First-principles data

## trigonal MoSe₈Ta₂W (space group No. 156), +3% biaxial strain in the (0001) plane
PBE+D3(BJ) results
volume: 21.6 Å³ per atom

## monoclinic ordered Ge₀.₈₇₅Sn₀.₁₂₅ (space group No. 8)
LDA results
volume: 24.1 Å³ per atom

## rock salt NTi (space group No. 225), -3% biaxial strain in the (001) plane
LDA results
volume: 8.6 Å³ per atom
measured: unstrained NTi (Fm-3m): volume 9.49 Å³/atom (diffraction)

## zinc blende NSc
MACE-MPA-0 (machine-learned potential) results
volume: 14.7 Å³ per atom
measured: NSc (Fm-3m): volume 10.94 Å³/atom (diffraction)

## tetragonal CoFeMnNi₉ (space group No. 99)
PET-OMat-S (machine-learned potential) results
volume: 11.0 Å³ per atom

## Ni2MnGa (space group Fm-3m), +0.5% biaxial strain in the (001) plane
PET-OMat-S (machine-learned potential) results
volume: 12.1 Å³ per atom

## cubic ordered In₀.₅Ga₀.₅N (space group No. 216)
PET-MAD-S 1.6 (machine-learned potential) results
volume: 13.5 Å³ per atom

## Pt2Si (space group P63/mmc), at 4 GPa
GGA-PBEsol results
volume: 14.3 Å³ per atom
measured: Pt2Si (I4/mmm) at ambient pressure: volume 15.49 Å³/atom (diffraction)

## cubic Cl₆NbTi (space group No. 225)
LAK results
volume: 28.7 Å³ per atom

## ferroelectric LiNbO3 (space group R3c), +0.8% uniaxial strain along [11-20]
SevenNet-0 (machine-learned potential) results
volume: 11.2 Å³ per atom
measured: unstrained LiNbO3 (R3c): volume 10.62 Å³/atom (diffraction)

## trigonal C₅Ge₃Sn₃Ta₅ (space group No. 156), at 2 GPa
rev-vdW-DF2 results
volume: 17.4 Å³ per atom

## α-NaFeO2-type InLiSe₂
PET-OMAD-S (machine-learned potential) results
volume: 21.1 Å³ per atom

## monoclinic ordered Sn₀.₂₅Si₀.₇₅O₂ (space group No. 10), P2/m order
rigid-ion Morse (force field) results
volume: 9.2 Å³ per atom

## monoclinic Bi₃SbTe₆ (space group No. 6)
GFN1-xTB (tight binding) results
volume: 30.3 Å³ per atom

## rhombohedral ordered In₀.₅Al₀.₅Bi (space group No. 160)
PET-MAD-S 1.6 (machine-learned potential) results
volume: 35.2 Å³ per atom

## Ag2InTaO5 (space group P4mm)
PW91 results
volume: 15.0 Å³ per atom

## Tl3AsSe3 (space group R3m), -2% biaxial strain in the (10-10) plane
GGA-PBE results
volume: 31.0 Å³ per atom
measured: unstrained Tl3AsSe3 (R3m): volume 28.50 Å³/atom (diffraction)

## galena (PbS), +2.25% biaxial strain in the (001) plane
LDA results
volume: 26.0 Å³ per atom
measured: unstrained PbS (Fm-3m): volume 26.15 Å³/atom (diffraction)

## orthorhombic Al₈Cu₂Ni₅Rh (space group No. 65)
PET-OMat-S (machine-learned potential) results
volume: 12.5 Å³ per atom

## tetragonal PbTiO3 (space group P4mm)
LDA results
volume: 12.1 Å³ per atom
measured: volume 12.62 Å³/atom (298 K, diffraction)

## tetragonal Ge₂NaO₆Y (space group No. 123), at 8 GPa
PET-OMat-S (machine-learned potential) results
volume: 10.3 Å³ per atom

## trigonal Al₂C₂Cr₂NbTa (space group No. 156)
SevenNet-l3i5 (machine-learned potential) results
volume: 13.2 Å³ per atom

## monoclinic MoSe₂Te₂W (space group No. 6)
rev-vdW-DF2 results
volume: 23.4 Å³ per atom

## hexagonal diamond Si (space group No. 194)
GFN1-xTB (tight binding) results
volume: 22.0 Å³ per atom
measured: Si (Fd-3m): volume 20.02 Å³/atom (300 K, diffraction)

## orthorhombic Ge₃O₈Zr (space group No. 21)
GGA-PBEsol results
volume: 11.5 Å³ per atom

## GaSbI (space group P-3m1)
rev-vdW-DF2 results
volume: 31.2 Å³ per atom

## cubic CoMo₂ (space group No. 225), at 16 GPa
AM05 results
volume: 14.2 Å³ per atom

## monoclinic ordered Ba₀.₅Ca₀.₅Si₂ (space group No. 10), +2% uniaxial strain along [010]
PET-OMAD-S (machine-learned potential) results
volume: 22.9 Å³ per atom

## cubic InO₆Sr₂Ta (space group No. 225)
r²SCAN results
volume: 13.7 Å³ per atom
measured: volume 13.84 Å³/atom (diffraction)

## rhombohedral BiCs₂Pb₃ (space group No. 166)
r²SCAN results
volume: 38.9 Å³ per atom

## zinc blende AlN
SevenNet-l3i5+D3(BJ) (machine-learned potential) results
volume: 10.4 Å³ per atom
measured: AlN (P63mc): volume 10.43 Å³/atom (diffraction)

## hexagonal AgLaO₂ (space group No. 187), -1.5% biaxial strain in the (0001) plane
GGA-PBE results
volume: 18.0 Å³ per atom